Computed values

- Ba15CuSn8Te24 [P1]: HSEsol volume 39.5 Å3/atom
- NdCo3Ni3Ge4 [P-6m2], no spin: r²SCAN volume 13.5 Å3/atom
- Sc3Ni7Si4 [C2/m]: r²SCAN volume 13.2 Å3/atom
- ZnNiGeO4 [P4_122]: HSE06 volume 10.2 Å3/atom
- Lu5Si3N [P63/mcm]: r²SCAN volume 19.5 Å3/atom
- AgTe5 [Cmcm]: r²SCAN+rVV10 volume 29.5 Å3/atom
- 1T-NbTe2 [P-3m1], no spin: r²SCAN+D4 volume 27.5 Å3/atom; vs experiment: NbTe2 (C2/m): volume = 26.20 Å³/atom (diffraction)
- ZnSiF6 [R-3]: r²SCAN volume 11.0 Å3/atom
- AuGeTe [P213]: r²SCAN+rVV10 volume 23.1 Å3/atom
- BiHg8Cd7O16 [C2/m]: HSE06 volume 17.1 Å3/atom
- Ba3YO4 [C2/m]: r²SCAN volume 18.8 Å3/atom
- ordered In0.2Al0.8Sb [Imm2]: r²SCAN volume 30.5 Å3/atom
- Pt3Au2 [R-3m]: r²SCAN volume 16.1 Å3/atom
- Cs2CaF4 [I4/mmm]: r²SCAN volume 21.4 Å3/atom
- cubic lead hafnate: r²SCAN+rVV10 volume 14.0 Å3/atom; vs experiment: PbHfO3 (Pbam): volume = 14.12 Å³/atom (diffraction)
- CuSn3Ge8Te12 [Cm]: r²SCAN+rVV10 volume 28.6 Å3/atom
- Hf2TcRh [Fm-3m]: r²SCAN volume 17.1 Å3/atom
- Ag2HgSe2 [P2_1/c]: r²SCAN+rVV10 volume 22.5 Å3/atom
- DyPt3Si2 [Imma]: r²SCAN volume 16.7 Å3/atom
- Na3LuF6 [R3]: r²SCAN volume 14.1 Å3/atom
- Nb5Ga [Cmmm]: r²SCAN volume 17.5 Å3/atom
- HfIr2 [I4_1/amd]: r²SCAN volume 16.0 Å3/atom
- TiV2Si6 [C222]: r²SCAN volume 13.0 Å3/atom
- PtCd [P4/mmm]: r²SCAN volume 17.0 Å3/atom